Computed values

At the DFT-PBE level, lithium bismuthate in R-3c, No. 167 shows a calculated band gap E<sub>g</sub> of 0.54 eV. As measured, LiBiO3 (Pccn) has an optical gap of 1.8 eV (diffuse reflectance).
At the PET-MAD-S 1.6 (machine-learned potential) level, AlB<sub>3</sub>As<sub>4</sub> in Imm2, No. 44 (remark: doubtful: it includes the strain energy of another functional's geometry) shows a formation energy of 0.39 eV per atom.
At the RPBE level, ordered RuGe<sub>0.75</sub>Si<sub>0.25</sub> in R3, No. 146 (remark: doubtful: it includes the strain energy of another functional's geometry) shows a formation energy of -0.31 eV per atom.
According to DFT-PBE, tetragonal rutile stannic oxide has a calculated band gap E<sub>g</sub> of 0.63 eV. Experimentally, SnO2 (P42/mnm) has a band gap of 3.54 eV (tetragonal, 300 K).
At the vdW-DF-C09 level, MgZnO2 in Ima2 (+2.25% uniaxial strain along [010]) shows a harmonic average of the effective mass of holes over crystal directions of 0.754 m_0, an energy relative to the unstrained structure of 1.629 meV/atom and a uniaxial tensile stress (negative in compression) of 1.954 GPa.
At the revPBE level, rock salt sodium fluoride in Fm-3m, No. 225 shows a V/N of 13.8 Å³/atom. As measured, it has a volume of 12.49 Å³/atom (341 K, diffraction).
According to mBJ, LaYO3 in P21/m has a calculated E<sub>g</sub> (direct) of 5.007 eV.
At the DFT-PBEsol level, ordered In<sub>0.25</sub>Ga<sub>0.75</sub>N in P3m1, No. 156 (biaxially strained by -0.5% in the (0001) plane) shows a V/N of 12.3 Å³/atom.
At the DFT-PBE level, TaBiSr<sub>2</sub>O<sub>6</sub> in I4/m, No. 87 shows a harmonic average of the effective mass of holes over crystal directions of 0.472 m_0.
According to DFT-PBEsol, tantalum(V) nitride in Cmcm, No. 63 has an electron band mass of 0.39 m_0.
According to vdW-DF2, MoTiN<sub>2</sub> in P-3m1, No. 164 (+3% [1-100] uniaxial strain) has a density of states within about 0.2 eV of the Fermi energy of 0.445 states/eV per atom, a mean Fermi velocity ⟨v<sub>F</sub>⟩ of 2.936 10⁵ m/s, an energy relative to the unstrained structure of 10.76 meV/atom and a uniaxial tensile stress (negative in compression) of 10.51 GPa.
At the MACE-MPA-0 (machine-learned potential) level, Al<sub>3</sub>P<sub>2</sub>As in P3m1, No. 156 shows a lowest q = 0 optical phonon frequency ν<sub>opt</sub> (minus sign if imaginary) of 83.52 cm^-1.
At the DFT-PBE level, Co<sub>2</sub>YPrSi<sub>2</sub> in P6<sub>3</sub>/mmc, No. 194 shows a lattice parameter a of 3.968 Å and a lattice parameter c of 16.65 Å.
According to DFT-PBE, hafnium diselenide in P2<sub>1</sub>/c, No. 14 (remark: without LO-TO splitting) has a highest-frequency Γ mode without LO–TO splitting of 236 cm^-1.
According to DFT (LDA), Ga<sub>2</sub>La in P6/mmm, No. 191 has a density of states within about 0.2 eV of the Fermi energy of 0.581 states/eV per atom and a mean Fermi velocity ⟨v<sub>F</sub>⟩ of 4.365 10⁵ m/s.
At the DFT-r2SCAN level, Ni<sub>3</sub>Pt in C2/m, No. 12 (NM calculation) (remark: doubtful) shows a density of states within about 0.4 eV of the Fermi energy of 1.909 states/eV per atom.